First-principles data

## rhombohedral magnesium metagermanate (No. 167)
HSE06@PBE results
calculated electronic band gap: 4.35 eV
observed: MgGeO3 (Pbca): optical gap = 5.68 eV (polycrystal, 295 K, diffuse reflectance)